Computed values

| Formula | Symmetry | Functional | Theoretical band-gap energy [eV] | measured |
|---|---|---|---|---|
| ordered Ba₀.₅Ca₀.₅Zn | P4/mmm | r²SCAN | 0.0 | - |
| Y₄GeSe₂S | P2/m | r²SCAN | 0.0 | - |
| (NH₄)₂NbOF₅ | C2/c | r2SCAN+rVV10 | 5.1 | - |
| TiNb₆Pt | Amm2 | r²SCAN | 0.0 | - |
| Cu₂C₃S₃ | P1̄ | HSE06 | 0.0 | - |
| Sc2Se3 | C2/c | HSE06 | 1.4 | Sc2Se3 (Fddd): band gap = 2.13 eV |
| MgGaRhO₄ | P4₁22 | HSE06 | 3.7 | - |
| CaTi₂S₄ | P1̄ | HSE06 | 1.1 | - |
| Fe₂RhAu | P4/mmm | HSE06 | 0.0 | - |
| C3H16N2O8P2 | C2/c | HSE06 | 7.7 | - |
| RbCoMoCl₆ | C2 | HSE06 | 3.3 | - |
| SrPtF₅ | C2/c | r²SCAN | 0.0 | - |
| La₂Ni₉Sb | Cmmm | r²SCAN | 0.0 | - |
| PdPt₃Sb₂ | C2/m | HSE06 | 0.0 | - |
| Na₃Th(PO₄)(P₂O₇) | P1̄ | HSE06 | 7.0 | - |
| C₄H₁₁NO₂ | P2₁/c | HSE06 | 6.9 | - |
| Mg₃Pd₂Pt | P3̄m1 | r²SCAN | 0.0 | - |
| CaTiMo(PO₄)₃ | R3c | HSE06 | 1.4 | - |
| MoO₃ | Cmcm | HSE06 | 2.8 | MoO3 (orthorhombic alpha-MoO3, Pnma): band gap = 3.2 eV |
| YTa3Se6 | P6322 | HSE06 | 0.8 | - |
| NpHfN₂Te | P2₁/m | HSE06 | 1.5 | - |
| K₅CuAs₂ | R3̄m | HSE06 | 1.5 | - |
| Ag₃Br₄ | I4₁/amd | HSE06 | 0.0 | - |
| VWO4 | Pna21 | HSE06 | 0.4 | - |
| C₁₃H₁₃N₃O₂ | P2₁ | HSE06 | 2.8 | - |
| CsNp2F7 | Amm2 | r2SCAN+U | 2.1 | - |
| SnNb₃S₆ | P6₃/mcm | HSE06 | 0.0 | - |
| Sr₂YAgSe₄ | P2/m | HSE06 | 1.6 | - |
| Pd₆Au₅S | Immm | r²SCAN | 0.0 | - |
| SrCa₂ZnN | P4/mmm | r2SCAN+rVV10 | 0.0 | - |
| ScVN₂ | P6₃/mmc | HSE06 | 0.6 | - |
| Tl₃Ac₂PuS₆ | C2/m | HSE06 | 3.0 | - |